Q: What does PBEsol give for YC2 [P6/mmm] (on the lattice of YB2)?
A: The density of states within about 0.2 eV of the Fermi level is 0.456 states/eV per atom, the Drude plasma energy (mean over directions) is 7.310 eV, the Drude plasma energy (in the basal plane) is 8.119 eV, the Drude plasma energy (along c) is 5.336 eV, the resistivity times mean free path, ρλ (mean over directions) is 7.054 10⁻¹⁶ Ω m² and the resistivity times mean free path, ρλ (in the basal plane) is 5.812 10⁻¹⁶ Ω m².

Task: estimate the r²SCAN result for B32 NaIn (+2.4% biaxial strain in the (001) plane, other dimensions held).
Answer: density of states within about 0.2 eV of the Fermi level 0.178 states/eV per atom, mean Fermi velocity 7.467 10⁵ m/s, energy relative to the unstrained cell 5.273 meV/atom and mean in-plane stress, positive in tension 1.339 GPa

Q: What does PBE give for NbTiN2 [P-6m2]?
A: The density of states within about 0.2 eV of the Fermi level is 0.459 states/eV per atom and the mean Fermi velocity is 3.711 10⁵ m/s.

Task: estimate the LDA result for AlB2-type YB2 [P6/mmm] (+1% uniaxial strain along [11-20]).
Answer: density of states within about 0.2 eV of the Fermi level 0.333 states/eV per atom, mean Fermi velocity 5.895 10⁵ m/s, energy relative to the unstrained cell 1.326 meV/atom and uniaxial stress, positive in tension 3.621 GPa

Q: What does PBEsol give for LiPtIn2 [Fm-3m]?
A: The density of states within about 0.2 eV of the Fermi level is 0.251 states/eV per atom, the mean Fermi velocity is 10.83 10⁵ m/s, the shear modulus (Hill average) is 35.43 GPa, the Young's modulus (Hill average) is 95.00 GPa, the elastic constant C11 is 119.3 GPa and the elastic constant C12 is 89.45 GPa.

Experimentally, unstrained Al (Fm-3m) has a product of resistivity and mean free path of 7.6 10⁻¹⁶ Ω m² (single crystal, by Fuchs' model, residual resistivity against thickness). Experimentally, unstrained Al (fcc, Fm-3m) has a plasma energy of 14.75 eV (optical).
Task: estimate the r²SCAN result for Al [Fm-3m] (+0.5% biaxial strain in the (110) plane).
Answer: density of states within about 0.2 eV of the Fermi level 0.368 states/eV per atom, mean Fermi velocity 14.94 10⁵ m/s, Drude plasma energy (mean over directions) 12.38 eV and resistivity times mean free path, ρλ (mean over directions) 5.316 10⁻¹⁶ Ω m²

Task: estimate the PBEsol result for CoNiSi4 [P4/mmm].
Answer: density of states within about 0.2 eV of the Fermi level 0.184 states/eV per atom, Drude plasma energy (mean over directions) 5.618 eV, Drude plasma energy (in the basal plane) 5.771 eV, Drude plasma energy (along c) 5.299 eV, resistivity times mean free path, ρλ (mean over directions) 14.69 10⁻¹⁶ Ω m² and resistivity times mean free path, ρλ (in the basal plane) 14.00 10⁻¹⁶ Ω m²

Q: What does LDA give for Sc3PbC [Pm-3m]?
A: The density of states within about 0.2 eV of the Fermi level is 0.486 states/eV per atom.

Q: What does AM05 give for RuIrSi2 [P4/mmm]?
A: The density of states within about 0.2 eV of the Fermi level is 0.646 states/eV per atom and the mean Fermi velocity is 3.559 10⁵ m/s.

Q: What does PBEsol give for AgCu2Al [P-6m2]?
A: The density of states within about 0.2 eV of the Fermi level is 0.354 states/eV per atom, the mean Fermi velocity is 9.276 10⁵ m/s, the Drude plasma energy (mean over directions) is 8.101 eV, the Drude plasma energy (in the basal plane) is 8.417 eV, the Drude plasma energy (along c) is 7.430 eV and the resistivity times mean free path, ρλ (mean over directions) is 8.132 10⁻¹⁶ Ω m².

Task: estimate the revPBE result for Nb3Au [Pm-3n].
Answer: density of states within about 0.2 eV of the Fermi level 1.439 states/eV per atom

Q: What does PBEsol give for ScAgSn [F-43m]?
A: The density of states within about 0.2 eV of the Fermi level is 0.147 states/eV per atom.